DFT results

Compound; Symmetry; Method; Remark; Result; expt.
BaNiO₂ (barium nickel oxide); I-42d, #122; r²SCAN+U; -; "largest atomic moment 1.61 μB; magnetisation 0.00 T; lead of parallel spins over the best other order -13.4 meV per magnetic atom"; -
Co3AsO8; C2/m; r²SCAN+U; -; "largest atomic moment 1.03 μB; magnetisation 0.00 T; lead of parallel spins over the best other order -6 meV per magnetic atom"; -
ScHf₈TiN₁₂ (scandium hafnium titanium nitride); P-1, #2; r²SCAN; -; "largest atomic moment 0.49 μB; magnetisation 0.00 T; size of the spin polarisation at Fermi level 0.00 %; lead of parallel spins over the best other order -18 meV per magnetic atom"; -
SrCo7F16; Fm-3m; HSE; the magnetic order is undecided; "largest atomic moment 2.73 μB; magnetisation 0.13 T; lead of parallel spins over the best other order -9 meV per magnetic atom"; -
CuMg4O5; P1; r²SCAN+U; the magnetic order is undecided; "largest atomic moment 0.72 μB; magnetisation 0.12 T"; -
La₂NiPtO₆ (lanthanum nickel platinum oxide); P2₁/c, #14; HSE; -; "largest atomic moment 1.69 μB; magnetisation 0.00 T; lead of parallel spins over the best other order -4 meV per magnetic atom"; -
Ba₃LaZr₄Sb₄ (barium lanthanum zirconium antimonide); P4/nmm, #129; r²SCAN; the magnetic order is undecided; "largest atomic moment 0.18 μB; magnetisation 0.02 T; size of the spin polarisation at Fermi level 1 %; lead of parallel spins over the best other order 0.0 meV per magnetic atom"; -
copper niobate; P2₁/c, #14; r²SCAN+U+rVV10; -; "largest atomic moment 0.74 μB; magnetisation 0.00 T; lead of parallel spins over the best other order -2 meV per magnetic atom"; -
LiGdZn₂N₁₆H₃₂Cl₈; P2/m, #10; r²SCAN+rVV10; the magnetic order is undecided; "largest atomic moment 6.90 μB; magnetisation 0.14 T; lead of parallel spins over the best other order 0.0 meV per magnetic atom"; -
Y-Pt compound Y₇Pt₃; P6₃mc, #186; r²SCAN; -; "largest atomic moment 0.21 μB; magnetisation 0.11 T; size of the spin polarisation at Fermi level 24 %"; -
FeB₃ (iron boride); C2/m, #12; r²SCAN; the magnetic order is undecided; "largest atomic moment 0.69 μB; magnetisation 0.00 T; size of the spin polarisation at Fermi level 0.00 %; lead of parallel spins over the best other order -4 meV per magnetic atom"; -
Ag8Ru8O27; P-1; r²SCAN; the magnetic order is undecided; "largest atomic moment 1.28 μB; magnetisation 0.01 T; size of the spin polarisation at Fermi level 30 %"; -
KGd3O4Br2; P4/mmm; r²SCAN+rVV10; the magnetic order is undecided; "largest atomic moment 6.89 μB; magnetisation 0.41 T; lead of parallel spins over the best other order -4 meV per magnetic atom"; -
Hf-Ti-Mo compound HfTiMo; P3m1, #156; r²SCAN; the magnetic order is undecided; "largest atomic moment 0.21 μB; magnetisation 0.00 T; size of the spin polarisation at Fermi level 0.00 %; lead of parallel spins over the best other order -1 meV per magnetic atom"; -
CsBa2LaGe4; Pmmn; r²SCAN; the magnetic order is undecided; "largest atomic moment 0.14 μB; magnetisation 0.04 T; size of the spin polarisation at Fermi level 22 %"; -
ZFO; R-3, #148; r²SCAN+U; -; "largest atomic moment 3.73 μB; magnetisation 0.00 T; lead of parallel spins over the best other order -265 meV per magnetic atom"; "ZnFe2O4 (Fd-3m): ordered moment = 3 μB (single crystal, for Fe, 6 K, single-crystal neutron diffraction); ZnFe2O4 (spinel, Fd-3m): saturation magnetisation = 0.319 T (film, nanostructure, sputtered, annealed 200 C in air, nanocrystalline, cation-disordered, field in plane)"
Al3VO6; R3; SCAN; the magnetic order is undecided; "largest atomic moment 1.51 μB; magnetisation 0.26 T; lead of parallel spins over the best other order -3 meV per magnetic atom"; -
V₉Te₈ (vanadium telluride); P1, #1; r²SCAN+rVV10; -; "largest atomic moment 2.15 μB; magnetisation 0.00 T"; -
SrLaMgFeO₆; Cm, #8; r²SCAN+rVV10; -; "largest atomic moment 2.34 μB; magnetisation 0.00 T; lead of parallel spins over the best other order -16 meV per magnetic atom"; -
Fe-Al compound Fe₃Al₄; C2/m, #12; r²SCAN; the magnetic order is undecided; "largest atomic moment 2.41 μB; magnetisation 0.00 T; size of the spin polarisation at Fermi level 0.00 %; lead of parallel spins over the best other order -3 meV per magnetic atom"; -
CsGdF₄ (cesium gadolinium fluoride); Pmma, #51; r²SCAN; the magnetic order is undecided; "largest atomic moment 6.84 μB; magnetisation 0.69 T; lead of parallel spins over the best other order 0.0 meV per magnetic atom"; -
TiNb₃S₆ (titanium niobium sulfide); Pmma, #51; r²SCAN+rVV10; the magnetic order is undecided; "largest atomic moment 0.81 μB; magnetisation 0.07 T; size of the spin polarisation at Fermi level 79 %"; -
Cu2Zn2VW3O16; P2; r²SCAN; -; "largest atomic moment 0.87 μB; magnetisation 0.14 T; size of the spin polarisation at Fermi level 100 %; lead of parallel spins over the best other order 9.6 meV per magnetic atom"; -
AlCrV₂O₆ (aluminum chromium vanadium oxide); R3, #146; HSE; -; "largest atomic moment 2.38 μB; magnetisation 0.12 T; lead of parallel spins over the best other order -32 meV per magnetic atom"; -
ScMoO₃ (scandium molybdenum oxide); P-1, #2; HSE; -; "largest atomic moment 1.45 μB; magnetisation 0.00 T"; -
Sr8NiFe6RhO24; Pm-3m; r²SCAN; -; "largest atomic moment 3.09 μB; magnetisation 0.66 T; size of the spin polarisation at Fermi level 39 %; lead of parallel spins over the best other order 18.8 meV per magnetic atom"; -
Gd₃IrTe₂ (gadolinium iridium telluride); I4/mmm, #139; r²SCAN+rVV10; -; "largest atomic moment 7.06 μB; magnetisation 0.00 T; size of the spin polarisation at Fermi level 0.00 %; lead of parallel spins over the best other order -5.3 meV per magnetic atom"; -
NaFeB₂O₅; P-1, #2; r²SCAN; -; "largest atomic moment 3.92 μB; magnetisation 0.00 T; lead of parallel spins over the best other order -27 meV per magnetic atom"; -
Sc-Tc compound ScTc; Pm-3m, #221; r²SCAN; the magnetic order is undecided; "largest atomic moment 0.26 μB; magnetisation 0.00 T; size of the spin polarisation at Fermi level 0.00 %; lead of parallel spins over the best other order -0.6 meV per magnetic atom"; -
La₂Gd₄O₉ (lanthanum gadolinium oxide); C2/m, #12; HSE; the magnetic order is undecided; "largest atomic moment 6.87 μB; magnetisation 0.00 T; lead of parallel spins over the best other order -2 meV per magnetic atom"; -
Zr7Sn16TcO47F; Cm; r²SCAN; the magnetic order is undecided; "largest atomic moment 2.46 μB; magnetisation 0.05 T; lead of parallel spins over the best other order 0.0 meV per magnetic atom"; -
GdCu₁₈In₉Ga₈O₃₆; P-3m1, #164; r²SCAN; the magnetic order is undecided; "largest atomic moment 6.84 μB; magnetisation 0.09 T; lead of parallel spins over the best other order 0.0 meV per magnetic atom"; -